Computed values

According to r2SCAN+rVV10, PbGe4O9 in C2 has a formation enthalpy of -1.79 eV per atom. At the r2SCAN+D3(BJ)-ATM level, CsLuRuH6 in F-43m shows a formation enthalpy of -0.20 eV per atom. At the hybrid DFT (HSE06) level, the titanium zirconium carbide Ti2ZrC in C2/m, #12 shows a formation enthalpy of -0.52 eV per atom. According to optB88-vdW, C40 VSi2 in P6222, #180 (remark: doubtful: it includes the strain energy of another functional's geometry) has a formation enthalpy of -0.33 eV per atom. In the lab, VSi2 (P6222) shows a formation enthalpy of -112.4 kJ/mol (powder, high-temperature calorimetry). At the hybrid DFT (HSE06) level, intermetallic Ni2CuSn in I-4m2, #119 (remark: doubtful: it includes the strain energy of another functional's geometry) shows a formation enthalpy of -0.11 eV per atom. At the DFT-LDA level, the lanthanum zinc arsenide LaZnAs in P3m1, #156 shows a formation enthalpy of -0.88 eV per atom. According to AM05, Pt2SO in Fmmm (remark: doubtful: it includes the strain energy of another functional's geometry) has a formation enthalpy of -0.27 eV per atom. At the PET-OMat-S (machine-learned potential) level, ordered Sn0.4Si0.2Ge0.4 in Cm, #8 shows a formation enthalpy of 0.09 eV per atom. According to optB88-vdW, ordered Hf0.5Zr0.5Si2C3 in Cm, #8 (remark: doubtful: it includes the strain energy of another functional's geometry) has a formation enthalpy of -0.14 eV per atom. At the optB88-vdW level, the platinum copper antimonide Pt6CuSb in Fm-3m, #225 (remark: doubtful: it includes the strain energy of another functional's geometry) shows a formation enthalpy of -0.02 eV per atom. At the AM05 level, ordered Sn0.125Ge0.75Si0.125 in P3m1, #156 (remark: doubtful: it includes the strain energy of another functional's geometry) shows a formation enthalpy of 0.06 eV per atom. According to PET-OMat-S (machine-learned potential), intermetallic Hf8Al3Pb in P422, #89 has a formation enthalpy of -0.22 eV per atom. According to PET-OMAD-S+D3(BJ) (machine-learned potential), ordered AlSeCl0.5Br0.5 in Cm, #8 (remark: doubtful: it relaxed to a cell whose proportions differ from the given one's by over 8%) has a formation enthalpy of -1.06 eV per atom. At the DFT (r2SCAN) level, ordered Pt3Si0.5Ge1.5 in C2/m, #12 shows a formation enthalpy of -0.49 eV per atom. At the DFT (PBEsol) level, Ti3RuCN3 in Pmm2 shows a formation enthalpy of -1.18 eV per atom. At the DFT (PBEsol) level, ordered Cd0.5Zn0.5S in P63mc, #186 shows a formation enthalpy of -0.69 eV per atom. At the WC level, YCo2Ag in P4/mmm (remark: doubtful: it includes the strain energy of another functional's geometry) shows a formation enthalpy of 0.17 eV per atom. At the r2SCAN+D4 level, CuLa2LiO2S2 in P-4m2, #115 shows a formation enthalpy of -2.57 eV per atom. According to r2SCAN+D4, BiBaO2I in I4mm, #107 has a formation enthalpy of -2.02 eV per atom. According to r2SCAN+D3(BJ), Au2Al2Se3S in Pm has a formation enthalpy of -0.68 eV per atom. According to MACE-MPA-0 (machine-learned potential), Ba2CaSiO5 in P-42m has a formation enthalpy of -2.94 eV per atom. According to DFT-LDA, the titanium nickel silicide TiNiSi in P63mc, #186 has a formation enthalpy of -0.87 eV per atom. At the DFT-LDA level, In3Ga2Al2Sb7 in R3m (remark: doubtful: it includes the strain energy of another functional's geometry) shows a formation enthalpy of -0.10 eV per atom. According to DFT (r2SCAN), NaK2Cl3 in I4/mmm has a formation enthalpy of -2.16 eV per atom.